Crystal; Symmetry; Case; Method; Theoretical VBM–CBM gap [eV]; measured
Ir₇Ni₃; C2/m; biaxial ε_∥ = +2.25%, (001) plane; DFT-PBEsol; 0.00; -
Sc2NbB6; P6/mmm; +5.4% shear strain between [11-20] and [1-100]; SCAN+rVV10; 0.00; -
B₄CrW₃; Imm2; uniaxial strain ∥ [100]: +1.5%, transverse dimensions constant; DFT-r2SCAN; 0.00; -
In₃Ti₄V; I4/mmm; -; SG4; 0.00; -
CoSiSm; P4/nmm; -; DFT-r2SCAN; 0.00; -
InN₅Sc₂Y₂; Immm; -; DFT-HSE06; 1.64; -
β-C₂N₃Na; -; at the lattice parameters of AgC₂N₃; DFT-PBEsol; 3.98; -
GaKTe₂; I4̄2d; -; MN15; 3.11; -
BaPRu₂Si; I4mm; -; PBEsol+SOC; 0.00; -
Ge₂N₄Si; Fd3̄m; biaxial ε_∥ = -0.75%, (001) plane; HSE06@PBE; 2.89; -
F₆LiPbRb; P312; at the lattice parameters of RbLiGeF₆; evGW@r2SCAN; 8.74; -
dihafnium nitride (Hf₂N); I4₁/amd; +1.6% strain applied along the [110] axis; DFT-r2SCAN; 0.00; -
MgAlBr6; Fm-3m; -; DFT-HSE06; 0.00; -
Hg₂MgS₃; Cc; -; r2SCAN0; 2.44; -
AsGa₂In₂PSb₂; Amm2; -; PBEsol+D3(BJ); 0.00; -
Zr2Nb3CrN6; P3m1; spins alternating (10-10) planes; DFT-PBEsol; 0.00; -
Li3PO4; Pnma; -; r2SCAN+D3(BJ)-ATM; 6.79; optical gap = 8.37 eV (single crystal, 78 K, optical absorption edge at K = 100 cm-1)
Ti4Ir3; R-3; -; DFT-HSE06; 0.00; -
Cu₃O₆Sc; Cmmm; -1% strain applied along the [010] axis; PBEsol+DMFT; 0.00; -
Ge2H8NO2P; P21/c; -; HISS; 4.94; -
Mg2Hf2Mn; I4/mmm; -; PBEsol+DMFT; 0.00; -
CaH₆IrNa; P4/nmm; -; DFT-HSE06; 4.78; -
Br₂FeI₂Li; C2; -; DFT-r2SCAN; 1.50; -
CaIrGaSn; Cmc21; at 2 GPa; HISS; 0.00; -
Cu₃Mg₂O₆Sb; R3̄c; biaxial ε_∥ = -2.4%, (101̄0) plane; LAK; 1.75; -
Ag₄BrCl₂I; Ama2; -; r2SCAN0; 3.18; -
As₄O₇Se; P1̄; at the lattice parameters of P₄SeO₇; HSE06+D3(BJ); 2.87; -
Pb₂SeTe; Pmn2₁; -; HSEsol; 0.82; PbSe0.5Te0.5 (alloy, Fm-3m): band gap = 0.3 eV (300 K, optical gap)
CuMgRuZn; Pmmm; biaxial ε_∥ = +2.4%, (001) plane; DFT (LDA); 0.00; -
alpha-silver gallate; -; +2.25% (0001) biaxial strain, out-of-plane dimension fixed; DFT-PBEsol; 0.55; unstrained AgGaO2 (R-3m): optical gap = 2.38 eV (optical onset)
Ge2Bi2Se5; -; sheet, +0.5% biaxial strain in its plane; GW (G0W0 from PBEsol); 0.85; -
GaN₆Sc₃Y₂; Pm; -; DFT-PBEsol; 0.21; -